Calculated properties

Mg3ZnS4 (Pm-3m), Ag substituting for Zn, 1 in 4 by WC => calculated widest DOS gap near the Fermi level EF 0.235 eV, calculated HOMO-LUMO gap 0.000 eV
Hf1 O4 Zr1 (Pban) by PBEsol => calculated widest DOS gap near the Fermi level EF 4.274 eV, calculated HOMO-LUMO gap 4.274 eV
Y2Sc2AlN5 (Cm), Pb substituting for Sc (site 1 of 2), 25% Pb by vdW-DF-cx (remark: doubtful: the moment doesn't fit the electron count, so bands are partly filled on this k-mesh) => calculated widest DOS gap near the Fermi level EF 0.515 eV, calculated HOMO-LUMO gap 0.000 eV
S5 Se1 Zn6 (P3m1) by HSE06@PBE => calculated widest DOS gap near the Fermi level EF 2.526 eV, calculated HOMO-LUMO gap 2.526 eV
C5 Si4 Sn1 (R3m) by PBEsol => calculated widest DOS gap near the Fermi level EF 0.964 eV, calculated HOMO-LUMO gap 0.964 eV
Mg5 O6 Zn1 (Amm2) by mBJ => calculated widest DOS gap near the Fermi level EF 4.055 eV, calculated HOMO-LUMO gap 4.055 eV
Mg1 O5 Zn4 (R3m), neutral O vacancy (V_O) (site 4 of 5), periodic cell with 30 atoms by RPBE+D3 => calculated widest DOS gap near the Fermi level EF 0.832 eV, calculated HOMO-LUMO gap 0.832 eV; vs observed: Mg0.2Zn0.8O (wurtzite, P63mc): band gap = 3.58 eV (film, 300 K, UV-Vis transmittance and reflectance)
zinc-blende AlSb by r²SCAN+D4 => calculated widest DOS gap near the Fermi level EF 1.503 eV, calculated HOMO-LUMO gap 1.503 eV; vs observed: band gap = 1.62 eV (300 K)
Cd4SSeTe2 (R3m), neutral Se vacancy, 32-atom cell by PBE => calculated widest DOS gap near the Fermi level EF 0.388 eV, calculated HOMO-LUMO gap 0.388 eV
Al1 Ga2 In3 N6 (P31m) by HSE06@PBE => calculated widest DOS gap near the Fermi level EF 1.756 eV, calculated HOMO-LUMO gap 1.756 eV
β-Ge₃N₄ (P6₃/m), neutral Ge vacancy (V_Ge), periodic cell with 28 atoms by PBE => calculated widest DOS gap near the Fermi level EF 0.909 eV, calculated HOMO-LUMO gap 0.000 eV
O9 Pb3 Ti2 Zr1 (Pm), Tl incorporated on the Pb sublattice (Tl_Pb) (8-fold site), site fraction 1/6 by PBEsol => calculated widest DOS gap near the Fermi level EF 1.727 eV, calculated HOMO-LUMO gap 0.000 eV